{"formula": "K2AcSbS4", "sg": "P2/m", "xc": "PET-OMat-S (machine-learned potential)", "volume [Å³/atom]": 29}
{"formula": "Cd6Se3STe2", "sg": "C2", "xc": "DFT-HSE06", "volume [Å³/atom]": 30}
{"formula": "TlBiSe2", "sg": "R3m", "xc": "PET-OMat-S (machine-learned potential)", "volume [Å³/atom]": 31}
{"formula": "tetragonal Sc2S", "sg": "P4/nmm", "xc": "PET-OMat-S (machine-learned potential)", "volume [Å³/atom]": 21}
{"formula": "AgZrPd2", "sg": "P4/mmm", "xc": "DFT-PBEsol", "volume [Å³/atom]": 17}
{"formula": "AuGaS2", "sg": "R-3m", "xc": "DFT-PBEsol", "volume [Å³/atom]": 20}
{"formula": "TaNb3V4Al4", "sg": "Pmm2", "case": "-0.5% biaxial strain in the (001) plane", "xc": "DFT-HSE06", "volume [Å³/atom]": 15}
{"formula": "sodalite-type C4A3", "lab value": "volume = 15.12 Å³/atom (diffraction)", "xc": "DFT-HSE06", "volume [Å³/atom]": 15}
{"formula": "Cs3TeH", "sg": "Pm-3m", "xc": "DFT-PBEsol", "volume [Å³/atom]": 39}
{"formula": "monoclinic CaMg3Se4", "sg": "Cm", "case": "at 1 GPa", "xc": "DFT (LDA)", "volume [Å³/atom]": 25}
{"formula": "CaIn2Zn2", "sg": "Fmmm", "xc": "DFT-r2SCAN", "volume [Å³/atom]": 22}
{"formula": "cubic La3CoSb", "sg": "Pm-3m", "xc": "MACE-MPA-0 (machine-learned potential)", "volume [Å³/atom]": 29}
{"formula": "rhombohedral Al2GaP3", "sg": "R3", "xc": "OFR2", "volume [Å³/atom]": 20}
{"formula": "tetragonal Ni3Cu", "sg": "P4/mmm", "xc": "DFT-PBEsol", "volume [Å³/atom]": 11}
{"formula": "tetragonal Au2AgIn2Sn", "sg": "P-4m2", "case": "-2.25% biaxial strain in the (001) plane", "xc": "HSE12s", "volume [Å³/atom]": 23}
{"formula": "zinc-blende boron monophosphide", "sg": "F-43m", "lab value": "volume = 11.77 Å³/atom (diffraction)", "xc": "SOGGA", "volume [Å³/atom]": 11}